DD-RSH-CAM gives V_Rb[0] (site 3 of 3) in Rb3FrTe2 [P-4m2] (periodic cell with 24 atoms) a calculated widest gap near the Fermi level of 2.202 eV, a net spin moment of the cell of 1 μB and a largest spin moment on one atom of 0.158 μB.
B3PW91 gives Rh_Si in Ba3SiO5 [I4/mcm] (substitution level 1/4) (remark: doubtful) a calculated widest gap near the Fermi level of 2.275 eV.
SCAN+rVV10 predicts that Cl_Se (site 3 of 4) in ordered SnS1.2Se0.8 [Cm] (substitution level 1/8) has a calculated widest gap near the Fermi level of 1.038 eV and a calculated gap between filled and empty levels of 0.000 eV. When undoped SnS1.2Se0.8 (alloy, P-3m1) is measured, the band gap is 1.71 eV (300 K, piezoreflectance).
DSH predicts that V_K[0] in AgKRbP [P21/m] (periodic cell with 32 atoms) (remark: doubtful: the k-mesh, or the interpolation on it, may be too coarse) has a calculated widest gap near the Fermi level of 1.555 eV.
HSE06 gives P_Te in ordered Mg0.5Cd0.25Hg0.25Te [I-4] (substitution level 1/16) a calculated widest gap near the Fermi level of 1.901 eV and a calculated gap between filled and empty levels of 0.000 eV.
HSE06 gives a neutral Li interstitial in MnAt2 [C2/m] (36-atom cell) a calculated widest gap near the Fermi level of 2.511 eV, a net spin moment of the cell of 0.997 μB and a largest spin moment on one atom of 4.568 μB.
BLYP gives Al26TeP27 [F-43m] (remark: doubtful) a calculated widest gap near the Fermi level of 0.402 eV.
HSE06 gives V_O[0] (next to 2 Li and 2 Nb) in ordered LiTa0.5Nb0.5O3 [Pmm2] (periodic cell with 40 atoms) (remark: doubtful: the moment doesn't fit the electron count, so bands are partly filled on this k-mesh) a calculated widest gap near the Fermi level of 2.738 eV, a calculated gap between filled and empty levels of 0.000 eV, a net spin moment of the cell of 1.5 μB and a largest spin moment on one atom of 0.243 μB.
HSE06 predicts that Ba_Rb in AlLiRb2H6 [Fm-3m] (substitution level 1/8) (remark: doubtful: the moment doesn't fit the electron count, so bands are partly filled on this k-mesh) has a calculated widest gap near the Fermi level of 2.981 eV, a calculated gap between filled and empty levels of 0.000 eV, a net spin moment of the cell of 0.500 μB and a largest spin moment on one atom of 0.022 μB.
HSE06 predicts that CaGa4O7 [C2/c] has a calculated widest gap near the Fermi level of 4.486 eV and a calculated gap between filled and empty levels of 4.486 eV.
HSE06 gives P_Te in ordered PbSe0.75Te0.25 [P4/mmm] (substitution level 1/4) a calculated widest gap near the Fermi level of 0.372 eV and a calculated gap between filled and empty levels of 0.000 eV.
HSE06 gives V_Cd[0] (site 2 of 3) in ordered CdS0.2Te0.8 [I-4m2] (periodic cell with 30 atoms) (remark: doubtful: the run may have ended in a false, metastable or unconverged electronic or spin state) a calculated widest gap near the Fermi level of 1.407 eV and a calculated gap between filled and empty levels of 0.000 eV.
r2SCAN predicts that Ar_i[0] in BiMgK [P4/nmm] (periodic cell with 24 atoms) has a calculated widest gap near the Fermi level of 1.003 eV and a calculated gap between filled and empty levels of 1.003 eV. Experimentally, undoped BiMgK (P4/nmm) has a band gap of 0.02 eV (single crystal, 5.2 K, scanning tunnelling spectroscopy).
HSE06+D3(BJ) gives V_Se[0] (site 2 of 2) in ordered HfS1.6Se0.4 [P3m1] (periodic cell with 45 atoms) (remark: doubtful: the k-mesh, or the interpolation on it, may be too coarse) a calculated widest gap near the Fermi level of 0.875 eV, a net spin moment of the cell of 0.497 μB and a largest spin moment on one atom of 0.075 μB. When undoped HfS1.6Se0.4 (alloy, P-3m1) is measured, the band gap is 1.73 eV (300 K, optical absorption edge).
PBEsol gives AlP [P42/mnm] a calculated widest gap near the Fermi level of 1.673 eV and a calculated gap between filled and empty levels of 1.673 eV. When AlP (F-43m) is measured, the band gap is 2.45 eV (300 K, indirect).
TPSSh predicts that Co_Ag in orthorhombic AgCNS (substitution level 1/8) has a calculated widest gap near the Fermi level of 2.081 eV, a calculated gap between filled and empty levels of 2.081 eV, a net spin moment of the cell of 2 μB and a largest spin moment on one atom of 1.849 μB. Measurements on AgCNS (C2/c) find a band gap of 3.4 eV (powder, nanostructure, diffuse reflectance).
GW (G₀W₀@PBEsol) predicts that Ni3Rb2S4 [Fmmm] has a calculated widest gap near the Fermi level of 1.661 eV and a calculated gap between filled and empty levels of 1.661 eV.
GW (G₀W₀@HSE06) predicts that ordered CuInS1.5Te0.5 [C2] has a calculated widest gap near the Fermi level of 0.775 eV and a calculated gap between filled and empty levels of 0.775 eV.
r²SCAN+D3(BJ) predicts that Al4GeSiO10 [Amm2] has a calculated widest gap near the Fermi level of 5.319 eV and a calculated gap between filled and empty levels of 5.319 eV.
HSE06 gives ThCaRb2Se4 [P2/m] a calculated widest gap near the Fermi level of 2.799 eV and a calculated gap between filled and empty levels of 2.799 eV.
r2SCAN predicts that a neutral Ba interstitial in BaSrAg2P2 [P-3m1] (24-atom cell) has a calculated widest gap near the Fermi level of 0.237 eV and a calculated gap between filled and empty levels of 0.000 eV.
HSE06 predicts that a neutral Al vacancy in InAlSe2 [Cc] (32-atom cell) has a calculated widest gap near the Fermi level of 1.101 eV and a calculated gap between filled and empty levels of 0.000 eV.
optB86b-vdW predicts that Pb_In in ordered In0.125Al0.875As [Pmm2] (substitution level 1/4) has a calculated widest gap near the Fermi level of 0.778 eV and a calculated gap between filled and empty levels of 0.000 eV.
HSE06 gives Al_Ga (site 2 of 2) in ordered In0.25Ga0.75As0.5Sb0.5 [C2] (substitution level 1/12) a calculated widest gap near the Fermi level of 0.782 eV and a calculated gap between filled and empty levels of 0.782 eV.